Computed values

When Ba₃Zn₂As₄ (C2/m, monoclinic) (fixed Ba₃Zn₂P₄ cell) is calculated with r²SCAN, the lowest optical phonon frequency at Γ (imaginary shown as negative) is 62.79 cm^-1.

We ran MACE-MPA-0 (machine-learned potential) on tetragonal Fe₂B (I4/mcm, tetragonal) and found that its enthalpy of formation is -0.30 eV per atom. Experimentally, it has a formation enthalpy of -17 kcal/mol (298 K).

When HfSnPtSeS5 (P1) is calculated with r²SCAN+rVV10, the density ρ is 5.950 g/cm³, the average nearest-neighbor distance ⟨d_NN⟩ is 2.445 Å, the a-axis length is 6.037 Å, the length of lattice vector b is 6.200 Å, the lattice parameter c is 6.241 Å and the mean bond length at the S site for 3-fold coordination is 2.512 Å.

When BaV₂As₂O₁₁ (R-3m, rhombohedral) (fixed BaTa₂As₂O₁₁ cell) is calculated with MACE-MPA-0 (machine-learned potential) (remark: without LO-TO splitting), the ω_max(Γ) is 871 cm^-1.

We ran M06-SX on MgGeN₂ (I-42d, tetragonal) (-1.2% equibiaxial strain in (110)) and found that its calculated band gap E_g is 4.53 eV. As measured, MgGeN2 (Pna21) has a band gap of 4.28 eV (film, optical transmittance).

We ran MACE-MPA-0 (machine-learned potential) on MgCdZnO₃ (P3m1, trigonal) (+0.75% [1-100] uniaxial strain) and found that its strain-induced change in total energy is 0.223 meV per atom and its longitudinal stress in uniaxial tension (+) or compression (−) is 0.703 GPa.

When Ti₂PtPdCu₂Al₂ (P-4m2, tetragonal) is calculated with WC (remark: doubtful: it includes the strain energy of another functional's geometry), the enthalpy of formation is -0.64 eV per atom.

When ordered Mg₀.₈Zn₀.₂O (I4/m, tetragonal) (+0.5% equibiaxial strain in (100)) is calculated with PET-MAD-S 1.6 (machine-learned potential), the mean atomic volume is 9.4 Å³/atom.

When Y₆SbAs₃Se₂ (C2, monoclinic) is calculated with PET-OMat-S (machine-learned potential), the mean atomic volume is 25.4 Å³/atom.

When MoTlOCl₄ (C2, monoclinic) (+1.5% biaxial (100) strain at constant perpendicular cell length) is calculated with vdW-DF-C09, the net magnetic moment μ is 0.14 μB/atom.

When V₆AlZn (Amm2, orthorhombic) is calculated with PBEsol, the mean atomic volume is 13.2 Å³/atom.

When Pt4Au (R-3m) is calculated with PET-OMAD-S (machine-learned potential), the enthalpy of formation is 0.02 eV per atom.

We ran LDA on In3GaO6 (R3) (remark: doubtful: it includes the strain energy of another functional's geometry) and found that its enthalpy of formation is -1.99 eV per atom.

When AgInAt₄ (I-4, tetragonal) is calculated with PBEsol, the incompressibility is 9 GPa.

When Y6WO12 (R-3) (-2.4% uniaxial strain along [0001]) is calculated with PET-MAD-S 1.6 (machine-learned potential), the mean atomic volume is 13.4 Å³/atom. When unstrained Y6WO12 (R-3) is measured, the volume is 13.48 Å³/atom (diffraction).

We ran HISS on Hg₂ZnSeTe₂ (I-4m2, tetragonal) and found that its mean atomic volume is 30.6 Å³/atom.